DFT results

Compound, Space group, Case, Method, Remark, Result, measured
B20 cobalt monosilicide, -, -1.5% uniaxial strain along [111], MACE-MPA-0 (machine-learned potential), without LO-TO splitting, highest phonon wavenumber at q = 0 (without LO–TO splitting) 426 cm-1, "unstrained CoSi (B20 cubic, P213): highest zone-centre phonon 423.4 cm⁻¹ (single crystal, 40 K, inelastic neutron scattering)"
monoclinic Bi₂P₂Te₄I₃Br, Cm, -, r²SCAN+D3(BJ), -, formation energy from the elements -0.30 eV/atom, -
Ca2CdSe2F2, P-4m2, -, GGA-PBEsol, -, polycrystalline shear modulus in the Voigt-Reuss-Hill approximation 29.25 GPa; modulus of elasticity (Hill average) 75.62 GPa; elastic stiffness coefficient c11 116.9 GPa; elastic stiffness coefficient c12 26.00 GPa; elastic stiffness coefficient c13 41.32 GPa, -
cubic Rb₂ZnF₆, Fm3̄m, -, HSE06 hybrid DFT, -, mean atomic volume 17.6 Å³/atom, -
tetragonal TiRuCoP₂, I4̄m2, -, GGA-PBEsol, -, DOS near EF (about ±0.2 eV) 0.530 states/eV per atom; polycrystalline shear modulus in the Voigt-Reuss-Hill approximation 69.53 GPa; modulus of elasticity (Hill average) 188.9 GPa; elastic stiffness coefficient c11 341.6 GPa; elastic stiffness coefficient c12 146.6 GPa; elastic stiffness coefficient c13 159.0 GPa, -
monoclinic Ag₃AlIn₂Te₆, C2, -, SevenNet-0 (machine-learned potential), -, lowest ω_opt(Γ) (< 0 if imaginary) 33.52 cm-1, -
Y2PdAg, P4/mmm, -, MACE-MPA-0 (machine-learned potential), -, mean atomic volume 23.1 Å³/atom, -
tetragonal Si₅GeSn₄, I4̄m2, -, SCAN, -, formation energy from the elements 0.19 eV/atom, -
Ti4Nb3, R-3m, -, GGA-PBEsol, without LO-TO splitting, highest phonon wavenumber at q = 0 (without LO–TO splitting) 264 cm-1, -
tetragonal Ga₂AlAs₃, I4̄m2, at 1.5 GPa, r2SCAN meta-GGA, doubtful: two programs disagree under PBEsol, c-axis lattice thermal conductivity at 300 K 31.76 W/mK, -
rhombohedral In₄AlPAs₄, R3m, -3% uniaxial strain along [11-20], GGA-PBEsol, -, lowest ω_opt(Γ) (< 0 if imaginary) 31.56 cm-1, -
w-aluminum nitride, -, -2.4% biaxial strain in the (10-10) plane, GGA-PBEsol, -, strain energy 15.37 meV atom⁻¹; average in-plane stress (tensile positive) -9.835 GPa, -
tetragonal CoNi₂Ga₃, P4/mmm, at 8 GPa, r²SCAN+rVV10, -, DOS near EF (about ±0.2 eV) 0.453 states/eV per atom, -
tetragonal Y₃RuAu₂, P4/mmm, -, SevenNet-0 (machine-learned potential), -, mean atomic volume 22.3 Å³/atom, -
CaCdZn2S4, Amm2, -, WC, -, computed minimum direct band gap 1.563 eV, -
tetragonal Na₂CaMgAs₂, P4̄m2, -, GGA-PBEsol, -, computed electronic band gap 0.92 eV, -